First-principles data

Within GGA-PBE, α-trisilicon tetranitride is found to have a V/N of 10.7 Å3/atom. Measurements on it find a volume of 10.49 Å³/atom (diffraction).
Within rVV10, WMoSTe3 (space group P3m1, no. 156) (remark: without LO-TO splitting) is found to have a top zone-centre optical mode of 360 cm-1.
h-BN (space group P63/mmc) (+0.75% uniaxial strain along [1-100]) was studied in PBE0@PBE, where its calculated minimum direct band gap equals 5.562 eV. When BN (hexagonal (layered), P63/mmc) is measured, the smallest direct gap is 6.42 eV (film, 300 K, photocurrent excitation spectroscopy).
LiHTa2O6 (space group R3, no. 146) was studied in GGA-PBE, where its enthalpy of formation equals -2.22 eV/atom.